DFT results

Boltzmann equation in r2SCAN+rVV10 run on Cs2SnTe4 (Pnma), temperature: 300 finished: mean lattice thermal conductivity in r2SCAN with dispersion forces at 300 K = 0.39 W/(m K), lattice thermal conductivity in its worst direction at 300 K by the Boltzmann equation in r2SCAN = 0.30 W/(m K), ratio of the best direction's lattice thermal conductivity to the worst's at 300 K by the Boltzmann equation in r2SCAN = 1.56, mean width of the phonons, as a share of their frequency, at 300 K by the Boltzmann equation in r2SCAN = 3.40 %, share of the lattice thermal conductivity that is tunnelling between modes at 300 K by the Boltzmann equation in r2SCAN = 26.00 %
Boltzmann equation in r2SCAN+rVV10 run on monoclinic SbTeI (C2/m), temperature: 300 finished: mean lattice thermal conductivity in r2SCAN with dispersion forces at 300 K = 1.14 W/(m K), lattice thermal conductivity in its worst direction at 300 K by the Boltzmann equation in r2SCAN = 0.45 W/(m K), ratio of the best direction's lattice thermal conductivity to the worst's at 300 K by the Boltzmann equation in r2SCAN = 4.83, mean width of the phonons, as a share of their frequency, at 300 K by the Boltzmann equation in r2SCAN = 2.82 %, share of the lattice thermal conductivity that is tunnelling between modes at 300 K by the Boltzmann equation in r2SCAN = 5.66 %
Boltzmann equation in r2SCAN+rVV10 run on tetragonal Ti2Co2SnTe (P-4m2), temperature: 300 finished: mean lattice thermal conductivity in r2SCAN with dispersion forces at 300 K = 20.5 W/(m K), lattice thermal conductivity in its worst direction at 300 K by the Boltzmann equation in r2SCAN = 19.40 W/(m K), ratio of the best direction's lattice thermal conductivity to the worst's at 300 K by the Boltzmann equation in r2SCAN = 1.08, mean width of the phonons, as a share of their frequency, at 300 K by the Boltzmann equation in r2SCAN = 0.42 %, share of the lattice thermal conductivity that is tunnelling between modes at 300 K by the Boltzmann equation in r2SCAN = 0.52 %
Boltzmann equation in r2SCAN+rVV10 run on orthorhombic MgAl2As2Se (Pmn21), temperature: 300 finished: mean lattice thermal conductivity in r2SCAN with dispersion forces at 300 K = 20.1 W/(m K), mean width of the phonons, as a share of their frequency, at 300 K by the Boltzmann equation in r2SCAN = 0.41 %
Boltzmann equation in r2SCAN+rVV10 run on hexagonal WSeS (P-6m2), temperature: 300 finished: mean lattice thermal conductivity in r2SCAN with dispersion forces at 300 K = 72.6 W/(m K), lattice thermal conductivity in its worst direction at 300 K by the Boltzmann equation in r2SCAN = 1.56 W/(m K), ratio of the best direction's lattice thermal conductivity to the worst's at 300 K by the Boltzmann equation in r2SCAN = 69.41, mean width of the phonons, as a share of their frequency, at 300 K by the Boltzmann equation in r2SCAN = 0.18 %, share of the lattice thermal conductivity that is tunnelling between modes at 300 K by the Boltzmann equation in r2SCAN = 0.02 %
Boltzmann equation in r2SCAN+rVV10 run on hexagonal InCTe (P-6m2), temperature: 300 (remark: without scattering by electrons) finished: mean lattice thermal conductivity in r2SCAN with dispersion forces at 300 K = 56.1 W/(m K), lattice thermal conductivity in its worst direction at 300 K by the Boltzmann equation in r2SCAN = 0.70 W/(m K), ratio of the best direction's lattice thermal conductivity to the worst's at 300 K by the Boltzmann equation in r2SCAN = 119.50
Boltzmann equation in r2SCAN+rVV10 run on Cu2ZnGe5P8 (C2), temperature: 300 finished: mean lattice thermal conductivity in r2SCAN with dispersion forces at 300 K = 36.7 W/(m K), lattice thermal conductivity in its worst direction at 300 K by the Boltzmann equation in r2SCAN = 34.81 W/(m K), ratio of the best direction's lattice thermal conductivity to the worst's at 300 K by the Boltzmann equation in r2SCAN = 1.09, mean width of the phonons, as a share of their frequency, at 300 K by the Boltzmann equation in r2SCAN = 0.61 %
Boltzmann equation in r2SCAN+rVV10 run on Pt2SnS6 (P-31m), temperature: 300 finished: mean lattice thermal conductivity in r2SCAN with dispersion forces at 300 K = 35.4 W/(m K), lattice thermal conductivity in its worst direction at 300 K by the Boltzmann equation in r2SCAN = 1.76 W/(m K), ratio of the best direction's lattice thermal conductivity to the worst's at 300 K by the Boltzmann equation in r2SCAN = 29.66, mean width of the phonons, as a share of their frequency, at 300 K by the Boltzmann equation in r2SCAN = 0.44 %, share of the lattice thermal conductivity that is tunnelling between modes at 300 K by the Boltzmann equation in r2SCAN = 0.66 %
Boltzmann equation in r2SCAN+rVV10 run on tetragonal Al2TeSe4 (I4/m), temperature: 300 finished: mean lattice thermal conductivity in r2SCAN with dispersion forces at 300 K = 5 W/(m K), lattice thermal conductivity in its worst direction at 300 K by the Boltzmann equation in r2SCAN = 4.27 W/(m K), ratio of the best direction's lattice thermal conductivity to the worst's at 300 K by the Boltzmann equation in r2SCAN = 1.51, mean width of the phonons, as a share of their frequency, at 300 K by the Boltzmann equation in r2SCAN = 1.14 %, share of the lattice thermal conductivity that is tunnelling between modes at 300 K by the Boltzmann equation in r2SCAN = 1.64 %
Boltzmann equation in r2SCAN+rVV10 run on rhombohedral ZnInAsTe (R3m), temperature: 300 finished: mean lattice thermal conductivity in r2SCAN with dispersion forces at 300 K = 12.4 W/(m K), lattice thermal conductivity in its worst direction at 300 K by the Boltzmann equation in r2SCAN = 10.93 W/(m K), ratio of the best direction's lattice thermal conductivity to the worst's at 300 K by the Boltzmann equation in r2SCAN = 1.20, mean width of the phonons, as a share of their frequency, at 300 K by the Boltzmann equation in r2SCAN = 1.56 %, share of the lattice thermal conductivity that is tunnelling between modes at 300 K by the Boltzmann equation in r2SCAN = 0.56 %
Boltzmann equation in r2SCAN+rVV10 run on cubic BaSrAuAs (F-43m), temperature: 300 finished: mean lattice thermal conductivity in r2SCAN with dispersion forces at 300 K = 0.97 W/(m K), lattice thermal conductivity in its worst direction at 300 K by the Boltzmann equation in r2SCAN = 0.97 W/(m K), ratio of the best direction's lattice thermal conductivity to the worst's at 300 K by the Boltzmann equation in r2SCAN = 1.00, mean width of the phonons, as a share of their frequency, at 300 K by the Boltzmann equation in r2SCAN = 3.97 %, share of the lattice thermal conductivity that is tunnelling between modes at 300 K by the Boltzmann equation in r2SCAN = 12.07 %
Boltzmann equation in r2SCAN+rVV10 run on HgZnTe2 (I-42d), temperature: 300 finished: mean lattice thermal conductivity in r2SCAN with dispersion forces at 300 K = 1.05 W/(m K), lattice thermal conductivity in its worst direction at 300 K by the Boltzmann equation in r2SCAN = 1.01 W/(m K), ratio of the best direction's lattice thermal conductivity to the worst's at 300 K by the Boltzmann equation in r2SCAN = 1.11, mean width of the phonons, as a share of their frequency, at 300 K by the Boltzmann equation in r2SCAN = 4.10 %, share of the lattice thermal conductivity that is tunnelling between modes at 300 K by the Boltzmann equation in r2SCAN = 8.00 %
Boltzmann equation in r2SCAN+rVV10 run on cubic Ru2VIn (Fm-3m), temperature: 300 (remark: without scattering by electrons) finished: mean lattice thermal conductivity in r2SCAN with dispersion forces at 300 K = 12.2 W/(m K), lattice thermal conductivity in its worst direction at 300 K by the Boltzmann equation in r2SCAN = 12.20 W/(m K), ratio of the best direction's lattice thermal conductivity to the worst's at 300 K by the Boltzmann equation in r2SCAN = 1.00
Boltzmann equation in r2SCAN+rVV10 run on tetragonal InAl4As5 (I-4), temperature: 300 finished: mean lattice thermal conductivity in r2SCAN with dispersion forces at 300 K = 26.7 W/(m K), lattice thermal conductivity in its worst direction at 300 K by the Boltzmann equation in r2SCAN = 25.07 W/(m K), ratio of the best direction's lattice thermal conductivity to the worst's at 300 K by the Boltzmann equation in r2SCAN = 1.10, mean width of the phonons, as a share of their frequency, at 300 K by the Boltzmann equation in r2SCAN = 0.33 %, share of the lattice thermal conductivity that is tunnelling between modes at 300 K by the Boltzmann equation in r2SCAN = 0.30 %
Boltzmann equation in r2SCAN+rVV10 run on tetragonal Zn2SbI (I-42d), temperature: 300 finished: mean lattice thermal conductivity in r2SCAN with dispersion forces at 300 K = 0.84 W/(m K), lattice thermal conductivity in its worst direction at 300 K by the Boltzmann equation in r2SCAN = 0.84 W/(m K), ratio of the best direction's lattice thermal conductivity to the worst's at 300 K by the Boltzmann equation in r2SCAN = 1.00, mean width of the phonons, as a share of their frequency, at 300 K by the Boltzmann equation in r2SCAN = 6.80 %, share of the lattice thermal conductivity that is tunnelling between modes at 300 K by the Boltzmann equation in r2SCAN = 17.07 %
Boltzmann equation in r2SCAN+rVV10 run on hexagonal Ga3Mo2S7 (P-6), temperature: 300 finished: mean lattice thermal conductivity in r2SCAN with dispersion forces at 300 K = 32.9 W/(m K), lattice thermal conductivity in its worst direction at 300 K by the Boltzmann equation in r2SCAN = 1.38 W/(m K), ratio of the best direction's lattice thermal conductivity to the worst's at 300 K by the Boltzmann equation in r2SCAN = 35.15, mean width of the phonons, as a share of their frequency, at 300 K by the Boltzmann equation in r2SCAN = 0.40 %, share of the lattice thermal conductivity that is tunnelling between modes at 300 K by the Boltzmann equation in r2SCAN = 2.00 %
Boltzmann equation in r2SCAN+rVV10 run on orthorhombic InGa2N3 (Cmc21), temperature: 300 finished: mean lattice thermal conductivity in r2SCAN with dispersion forces at 300 K = 75.9 W/(m K), lattice thermal conductivity in its worst direction at 300 K by the Boltzmann equation in r2SCAN = 55.09 W/(m K), ratio of the best direction's lattice thermal conductivity to the worst's at 300 K by the Boltzmann equation in r2SCAN = 1.74, mean width of the phonons, as a share of their frequency, at 300 K by the Boltzmann equation in r2SCAN = 0.24 %, share of the lattice thermal conductivity that is tunnelling between modes at 300 K by the Boltzmann equation in r2SCAN = 0.15 %
Boltzmann equation in r2SCAN+rVV10 run on rhombohedral ZnBeTe2 (R3m), temperature: 300 finished: mean lattice thermal conductivity in r2SCAN with dispersion forces at 300 K = 22.2 W/(m K), lattice thermal conductivity in its worst direction at 300 K by the Boltzmann equation in r2SCAN = 19.69 W/(m K), ratio of the best direction's lattice thermal conductivity to the worst's at 300 K by the Boltzmann equation in r2SCAN = 1.19, mean width of the phonons, as a share of their frequency, at 300 K by the Boltzmann equation in r2SCAN = 0.65 %, share of the lattice thermal conductivity that is tunnelling between modes at 300 K by the Boltzmann equation in r2SCAN = 0.28 %
Boltzmann equation in r2SCAN+rVV10 run on tetragonal Be4Si2CN4 (I-4m2), temperature: 300 finished: mean lattice thermal conductivity in r2SCAN with dispersion forces at 300 K = 34.5 W/(m K), lattice thermal conductivity in its worst direction at 300 K by the Boltzmann equation in r2SCAN = 13.71 W/(m K), ratio of the best direction's lattice thermal conductivity to the worst's at 300 K by the Boltzmann equation in r2SCAN = 3.28, mean width of the phonons, as a share of their frequency, at 300 K by the Boltzmann equation in r2SCAN = 0.82 %, share of the lattice thermal conductivity that is tunnelling between modes at 300 K by the Boltzmann equation in r2SCAN = 1.49 %
Boltzmann equation in r2SCAN+rVV10 run on GeSiB5 (C2), temperature: 300 finished: mean lattice thermal conductivity in r2SCAN with dispersion forces at 300 K = 70.2 W/(m K), lattice thermal conductivity in its worst direction at 300 K by the Boltzmann equation in r2SCAN = 62.15 W/(m K), ratio of the best direction's lattice thermal conductivity to the worst's at 300 K by the Boltzmann equation in r2SCAN = 1.23, mean width of the phonons, as a share of their frequency, at 300 K by the Boltzmann equation in r2SCAN = 0.39 %, share of the lattice thermal conductivity that is tunnelling between modes at 300 K by the Boltzmann equation in r2SCAN = 0.20 %
Boltzmann equation in r2SCAN+rVV10 run on monoclinic NaTlGa2Te3 (C2/m), temperature: 300 finished: mean lattice thermal conductivity in r2SCAN with dispersion forces at 300 K = 0.64 W/(m K), lattice thermal conductivity in its worst direction at 300 K by the Boltzmann equation in r2SCAN = 0.54 W/(m K), ratio of the best direction's lattice thermal conductivity to the worst's at 300 K by the Boltzmann equation in r2SCAN = 1.49, mean width of the phonons, as a share of their frequency, at 300 K by the Boltzmann equation in r2SCAN = 5.61 %, share of the lattice thermal conductivity that is tunnelling between modes at 300 K by the Boltzmann equation in r2SCAN = 22.00 %
Boltzmann equation in r2SCAN+rVV10 run on monoclinic AgP2 (P21/c), temperature: 300 finished: mean lattice thermal conductivity in r2SCAN with dispersion forces at 300 K = 1.35 W/(m K), lattice thermal conductivity in its worst direction at 300 K by the Boltzmann equation in r2SCAN = 1.07 W/(m K), ratio of the best direction's lattice thermal conductivity to the worst's at 300 K by the Boltzmann equation in r2SCAN = 1.65, mean width of the phonons, as a share of their frequency, at 300 K by the Boltzmann equation in r2SCAN = 2.80 %, share of the lattice thermal conductivity that is tunnelling between modes at 300 K by the Boltzmann equation in r2SCAN = 9.00 %; vs observed: thermal conductivity 1.2 W/(m K) (polycrystal, 295 K, less the electrons' part, lattice part of the measured thermal conductivity)
Boltzmann equation in r2SCAN+rVV10 run on monoclinic Sc2OSe2 (C2/m), temperature: 300 finished: mean lattice thermal conductivity in r2SCAN with dispersion forces at 300 K = 3.35 W/(m K), lattice thermal conductivity in its worst direction at 300 K by the Boltzmann equation in r2SCAN = 2.88 W/(m K), ratio of the best direction's lattice thermal conductivity to the worst's at 300 K by the Boltzmann equation in r2SCAN = 1.28, mean width of the phonons, as a share of their frequency, in r2SCAN with dispersion forces at 300 K = 2.0 %, share of the lattice thermal conductivity that is tunnelling between modes at 300 K by the Boltzmann equation in r2SCAN = 12.49 %
Boltzmann equation in r2SCAN+rVV10 run on SrGd2ThAs4 (P2/c), temperature: 300 (remark: without scattering by electrons or spins) finished: mean lattice thermal conductivity in r2SCAN with dispersion forces at 300 K = 6.3 W/(m K), lattice thermal conductivity in its worst direction at 300 K by the Boltzmann equation in r2SCAN = 5.81 W/(m K), ratio of the best direction's lattice thermal conductivity to the worst's at 300 K by the Boltzmann equation in r2SCAN = 1.13
Boltzmann equation in r2SCAN+rVV10 run on w-BAs, temperature: 300 finished: mean lattice thermal conductivity in r2SCAN with dispersion forces at 300 K = 1065.30 W/(m K), lattice thermal conductivity in its worst direction at 300 K by the Boltzmann equation in r2SCAN = 873.74 W/(m K), ratio of the best direction's lattice thermal conductivity to the worst's at 300 K by the Boltzmann equation in r2SCAN = 1.33, mean width of the phonons, as a share of their frequency, at 300 K by the Boltzmann equation in r2SCAN = 0.03 %, share of the lattice thermal conductivity that is tunnelling between modes at 300 K by the Boltzmann equation in r2SCAN = 0.00 %; vs observed: BAs (F-43m): thermal conductivity 1000 W/(m K)
Boltzmann equation in r2SCAN+rVV10 run on tetragonal TlInSe2, temperature: 300 finished: mean lattice thermal conductivity in r2SCAN with dispersion forces at 300 K = 0.75 W/(m K), lattice thermal conductivity in its worst direction at 300 K by the Boltzmann equation in r2SCAN = 0.38 W/(m K), ratio of the best direction's lattice thermal conductivity to the worst's at 300 K by the Boltzmann equation in r2SCAN = 3.96, mean width of the phonons, as a share of their frequency, at 300 K by the Boltzmann equation in r2SCAN = 6.10 %, share of the lattice thermal conductivity that is tunnelling between modes at 300 K by the Boltzmann equation in r2SCAN = 12.00 %
Boltzmann equation in r2SCAN+rVV10 run on tetragonal ZnCoS2 (I-42d), temperature: 300 (remark: without scattering by spins) finished: mean lattice thermal conductivity in r2SCAN with dispersion forces at 300 K = 36.4 W/(m K), lattice thermal conductivity in its worst direction at 300 K by the Boltzmann equation in r2SCAN = 36.27 W/(m K), ratio of the best direction's lattice thermal conductivity to the worst's at 300 K by the Boltzmann equation in r2SCAN = 1.01
Boltzmann equation in r2SCAN+rVV10 run on monoclinic CsSbAs (C2/m), temperature: 300 finished: mean lattice thermal conductivity in r2SCAN with dispersion forces at 300 K = 0.90 W/(m K), lattice thermal conductivity in its worst direction at 300 K by the Boltzmann equation in r2SCAN = 0.44 W/(m K), ratio of the best direction's lattice thermal conductivity to the worst's at 300 K by the Boltzmann equation in r2SCAN = 3.42, mean width of the phonons, as a share of their frequency, at 300 K by the Boltzmann equation in r2SCAN = 3.27 %, share of the lattice thermal conductivity that is tunnelling between modes at 300 K by the Boltzmann equation in r2SCAN = 8.26 %
Boltzmann equation in r2SCAN+rVV10 run on orthorhombic ZnSiS3 (C2221), temperature: 300 finished: mean lattice thermal conductivity in r2SCAN with dispersion forces at 300 K = 9.6 W/(m K), lattice thermal conductivity in its worst direction at 300 K by the Boltzmann equation in r2SCAN = 6.85 W/(m K), ratio of the best direction's lattice thermal conductivity to the worst's at 300 K by the Boltzmann equation in r2SCAN = 1.70, mean width of the phonons, as a share of their frequency, at 300 K by the Boltzmann equation in r2SCAN = 1.19 %, share of the lattice thermal conductivity that is tunnelling between modes at 300 K by the Boltzmann equation in r2SCAN = 0.90 %
Boltzmann equation in r2SCAN+rVV10 run on tetragonal CuBe2BSe4 (I-42m), temperature: 300 finished: mean lattice thermal conductivity in r2SCAN with dispersion forces at 300 K = 20.7 W/(m K), lattice thermal conductivity in its worst direction at 300 K by the Boltzmann equation in r2SCAN = 20.64 W/(m K), ratio of the best direction's lattice thermal conductivity to the worst's at 300 K by the Boltzmann equation in r2SCAN = 1.01, mean width of the phonons, as a share of their frequency, at 300 K by the Boltzmann equation in r2SCAN = 0.56 %, share of the lattice thermal conductivity that is tunnelling between modes at 300 K by the Boltzmann equation in r2SCAN = 0.53 %
Boltzmann equation in r2SCAN+rVV10 run on tetragonal HgCdTe2 (I-42d), temperature: 300 finished: mean lattice thermal conductivity in r2SCAN with dispersion forces at 300 K = 0.64 W/(m K), lattice thermal conductivity in its worst direction at 300 K by the Boltzmann equation in r2SCAN = 0.63 W/(m K), ratio of the best direction's lattice thermal conductivity to the worst's at 300 K by the Boltzmann equation in r2SCAN = 1.01, mean width of the phonons, as a share of their frequency, at 300 K by the Boltzmann equation in r2SCAN = 5.80 %, share of the lattice thermal conductivity that is tunnelling between modes at 300 K by the Boltzmann equation in r2SCAN = 15.00 %
Boltzmann equation in r2SCAN+rVV10 run on SiTeS (I212121), temperature: 300 finished: mean lattice thermal conductivity in r2SCAN with dispersion forces at 300 K = 3.8 W/(m K), lattice thermal conductivity in its worst direction at 300 K by the Boltzmann equation in r2SCAN = 3.12 W/(m K), ratio of the best direction's lattice thermal conductivity to the worst's at 300 K by the Boltzmann equation in r2SCAN = 1.55, mean width of the phonons, as a share of their frequency, at 300 K by the Boltzmann equation in r2SCAN = 0.95 %, share of the lattice thermal conductivity that is tunnelling between modes at 300 K by the Boltzmann equation in r2SCAN = 1.37 %